Computed values

compound & symmetry & system & theory & remark & result & measured \\
\hline
YScB$_{2}$O$_{6}$ & R-3 & under biaxial strain of +1% in the (0001) plane & PBE & - & hole effective mass (harmonic mean over directions) 1.685 m₀; strain energy E$_{s}$ 1.854 meV atom⁻¹; average in-plane stress (tensile positive) 2.851 GPa & - \\
MoS$_{2}$ & - & two-dimensional (2D) nanosheet, +3% uniaxial strain along the shortest lattice vector, other dimensions fixed & PBEsol & - & ionization potential (IP) 5.78 eV & - \\
ScTaO$_{4}$ & Pnc2 & uniaxial strain ε = -0.8% along [001] & HSE06+D3(BJ) & - & theoretical E$_{gap}$ 5.23 eV & - \\
TlBi & Pm-3m & - & revTPSS & - & theoretical E$_{gap}$ 0.00 eV & - \\
WC & R3m & - & vdW-DF-C09 & - & average volume per atom 10.4 A^3/atom & WC (P-6m2): volume = 10.38 Å³/atom (300 K, diffraction) \\
Cd$_{2}$PbSSe$_{2}$ & I-4m2 & - & revPBE+D3(BJ) & without LO-TO splitting & highest-frequency Γ mode without LO–TO splitting 258 cm⁻¹ & - \\
GaN & Fmm2 & under 1.5 GPa & r2SCAN+SOC & - & theoretical E$_{gap}$ 1.04 eV & GaN (wurtzite, P63mc) at ambient pressure: band gap = 3.4 eV (optical) \\
tetragonal O$_6$RuSnSr$_2$ & No. 123 & - & SevenNet-l3i5 (machine-learned potential) & without LO-TO splitting & highest-frequency Γ mode without LO–TO splitting 737 cm⁻¹ & - \\
L10 FeNi & P4/mmm & - & PBE & - & magnetic moment per atom 1.64 μB per atom & Fe0.5Ni0.5 (alloy, Fm-3m): saturation moment per atom = 1.65 μB (magnetisation) \\
Sn4C3Ge & P3m1 & -1.5% biaxial strain in the (11-20) plane & PBEsol & - & density of states within about 0.2 eV of the Fermi energy 0.220 states/eV per atom; strain energy E$_{s}$ 3.828 meV atom⁻¹; average in-plane stress (tensile positive) -2.182 GPa & - \\
anti-CdCl2-type Cs$_{2}$O & - & - & revPBE+D3(BJ) & - & wavenumber of the lowest-lying optical phonon at the Brillouin zone centre (negative if imaginary) 51.43 cm⁻¹ & - \\
A-site-ordered spinel CuGaCr$_{4}$S$_{8}$ & - & uniaxial strain ε = +1% along [111] & PBE & - & lattice constant a 9.989 Å; mass density 3.983 g/cm^3; mean nearest-neighbour (NN) spacing 2.337 Å; shortest Cr nearest-neighbour distance 2.372 Å; longest Cr–X distance (X = first-shell neighbor) 2.446 Å & unstrained CuGaCr4S8 (A-site-ordered spinel (breathing pyrochlore), F-43m): a = 9.92 Å (300 K, synchrotron powder XRD) \\
CrSBr & - & two-dimensional (2D) nanosheet, +2.4% in-plane uniaxial strain perpendicular to the shortest lattice vector & WC & - & magnetic moment per atom 1.00 μB per atom & - \\
Mg$_{2}$HgZnO$_{4}$ & P4mm & sheared by +1.2% between the [110] and [001] axes & PBE & - & strain energy E$_{s}$ 0.202 meV atom⁻¹; shear component of the stress tensor 0.459 GPa & - \\
VTaGe$_{4}$ & Pmc2$_{1}$ & - & PBE & - & density of states within about 0.4 eV of the Fermi energy 0.574 states/eV per atom & - \\
cuprite (Cu$_{2}$O) & - & sheared by +6.75% between the [001] and [110] axes & PET-OMat-S (machine-learned potential) & - & strain energy E$_{s}$ -1.186 meV atom⁻¹; shear component of the stress tensor 0.002 GPa & - \\
K3Mo2O7Br & P63/mmc & - & PBEsol & doubtful & m$_{e}$* 3.37 m₀ & - \\
Ta$_{5}$W$_{2}$C$_{7}$ & R-3m & uniaxial strain ε = +2% along [1-100] & PBE & - & density of states within about 0.4 eV of the Fermi energy 0.369 states/eV per atom; strain energy E$_{s}$ 5.730 meV atom⁻¹; uniaxial tensile stress (negative in compression) 8.368 GPa & - \\
In$_{2}$GaAlO$_{6}$ & R3 & - & PBE & doubtful & hole effective mass (harmonic mean over directions) 1.944 m₀ & - \\
Y$_{2}$GeSiO$_{7}$ & Cm & under biaxial strain of -1% in the (001) plane & PBEsol & - & lattice constant a 6.845 Å; b-axis length 8.952 Å; lattice parameter c 4.895 Å; mass density 4.414 g/cm^3; mean nearest-neighbour (NN) spacing 1.780 Å; shortest O nearest-neighbour distance 1.635 Å & - \\
EuCo$_{3}$Ni$_{2}$P$_{3}$ & Cmcm & - & PBE+U & - & highest spin magnetic moment among all atomic sites 6.680 μB & - \\
Rb$_{3}$ScI$_{6}$ & Fm-3m & lattice fixed to that of K$_{3}$ScI$_{6}$ & HSE06 & - & theoretical E$_{gap}$ 3.63 eV & - \\
wurtzite CdS & P63mc & +2.4% biaxial strain in the (11-20) plane & CHGNet 0.3.0 (machine-learned potential) & - & strain energy E$_{s}$ 4.573 meV atom⁻¹; average in-plane stress (tensile positive) 1.067 GPa & - \\
Ba$_{3}$Si$_{6}$N$_{4}$O$_{9}$ & P3 & under biaxial strain of +1.5% in the (0001) plane & SevenNet-l3i5 (machine-learned potential) & - & average volume per atom 14.8 A^3/atom & - \\